Computed values

DFT (r2SCAN) run on orthorhombic Al2Cu2AgPt3 in Pmmm, no. 47, Cd substituting for Cu (CdCu), 1 out of 8 finished: substitution energy = 0.58 eV
DFT-PBEsol run on tetragonal NbRb2SeCl5 in I4mm, no. 107, W substituting for Nb (WNb), 1 out of 4 finished: net spin moment of the cell = 1 μB, largest spin moment on one atom = 0.701 μB
DFT (r2SCAN) run on orthorhombic gadolinium trifluoride in Pnma, no. 62 finished: magnetic moment = 1.75 μB/atom [observed: saturation moment per atom 1.75 μB (powder, 2 K, VSM magnetometry)]
MACE-MPA-0+D3(BJ) (machine-learned potential) run on tetragonal ordered Sr0.5Ca0.5O in P4/mmm, no. 123, neutral Ca self-interstitial (Ca_i), 32-atom host supercell, chemical potentials taken from the elemental phases finished: formation energy = 3.77 eV
DFT (r2SCAN) run on orthorhombic Sn4NiLa2(010) slab in Amm2, no. 38, 6.8-Å-thick slab finished: work function = 3.78 eV
r2SCAN+D3(BJ) run on triclinic ordered Mg2In2.5Ga0.5 in P-1, no. 2 finished: density of states within about 0.4 eV of the Fermi level = 0.365 states/eV per atom
AM05 run on SrGe2O5 in C2/c, Ga substituting for Ge (6-fold site), 1 in 8 finished: net spin moment of the cell = 1 μB, largest spin moment on one atom = 0.227 μB
PET-OMat-S (machine-learned potential) run on orthorhombic CoFe7 in Fmmm, no. 69 finished: shear modulus (Hill average) = 75.75 GPa, Young's modulus (Hill average) = 159.8 GPa, Poisson's ratio (Hill average) = 0.055, longitudinal speed of sound in a polycrystal = 4.290 km/s, transverse speed of sound in a polycrystal = 2.945 km/s, elastic Debye temperature = 433.4 K
r2SCAN+rVV10 run on rhombohedral Fe9Hf2Sc in R-3m, no. 166 finished: density of states within about 0.4 eV of the Fermi level = 0.533 states/eV per atom, spin polarisation near the Fermi level = -27.44 %, largest spin moment on one atom = 2.670 μB
DFT-PBEsol run on trigonal Sn3In3Au3Pd in P3m1, no. 156, neutral antisite Sn on the Au sublattice (SnAu) (next to 1 Au, 1 In and 6 Sn), simulation box of 30 atoms (remark: doubtful) finished: density of states within about 0.4 eV of the Fermi level = 0.374 states/eV per atom
PET-OMat-S (machine-learned potential) run on rhombohedral Co3FeNbZr in R3m, no. 160 finished: transverse speed of sound in a polycrystal = 2.991 km/s, elastic Debye temperature = 418.6 K
PBEsol+D3(BJ) run on rhombohedral tin(IV) sulfide in R-3m, no. 166, two-dimensional crystal, 2 layers thick finished: electron effective mass = 0.36 m_e
r2SCAN+rVV10 run on orthorhombic Ga3Fe3Mn2 in Pmmm, no. 47, neutral missing Fe atom (VFe) (site 2 of 3), simulation box of 32 atoms (remark: doubtful) finished: net spin moment of the cell = 52.19 μB
HISS run on NbMo4 in I4/m, (100) surface, 7.1 Å film finished: density of states within about 0.2 eV of the Fermi level = 0.711 states/eV per atom
DFT (r2SCAN) run on V8Ir in I4/mmm, (100) surface, 4.4 Å film finished: density of states within about 0.2 eV of the Fermi level = 1.716 states/eV per atom
DFT-PBEsol run on Mg2CdZnO4 in P3m1 finished: elastic constant C33 = 173.1 GPa, elastic constant C44 = 26.29 GPa, Poisson's ratio (Hill average) = 0.377, longitudinal speed of sound in a polycrystal = 5.849 km/s, transverse speed of sound in a polycrystal = 2.596 km/s, elastic Debye temperature = 372.3 K
hybrid DFT (HSE06) run on γ-Nb4N3, Al substituting for Nb (AlNb) (5-fold site), 1 out of 20 finished: density of states within about 0.4 eV of the Fermi level = 0.301 states/eV per atom
DFT (r2SCAN) run on hexagonal Au4Mg6Sr in P-6m2, no. 187, neutral antisite Mg on the Au sublattice (MgAu) (9-fold site), 33-atom host supercell, chemical potentials taken from the elemental phases finished: formation energy = 2.65 eV
DFT (r2SCAN) run on orthorhombic PdTiSi(010) slab in Pnma, no. 62, 7.5-Å-thick slab finished: mean distance to the nearest neighbour = 2.443 Å, distance between the film's outermost nuclei = 5.842 Å, shortest distance between two atoms = 2.362 Å
DFT (r2SCAN) run on rhombohedral BiSc2Se(10-10) slab in R-3m, no. 166, 4.6-Å-thick slab finished: mean distance to the nearest neighbour = 2.769 Å, distance between the film's outermost nuclei = 4.317 Å, shortest distance between two atoms = 2.619 Å
DFT (r2SCAN) run on monoclinic SnMg2Ge3O6 in Cm, no. 8 finished: density = 4.446 g/cm³, mean distance to the nearest neighbour = 2.018 Å, lattice constant a = 9.293 Å, lattice constant b = 5.234 Å, lattice constant c = 7.937 Å, β of the conventional cell = 111.4 °
DFT-PBEsol run on tetragonal AgCu3Ti4Zr4 in I4mm, no. 107 finished: bulk modulus = 120 GPa
hybrid DFT (HSE06) run on tetragonal Cd3BeS4(100) slab in I-42m, no. 121, 14.0-Å-thick slab finished: calculated band gap = 1.66 eV
DFT (r2SCAN) run on tetragonal Ni4Ti3As4 in I-42m, no. 121, neutral missing Ti atom (VTi) (site 2 of 2), 33-atom host supercell, chemical potentials taken from the elemental phases finished: formation energy = 3.73 eV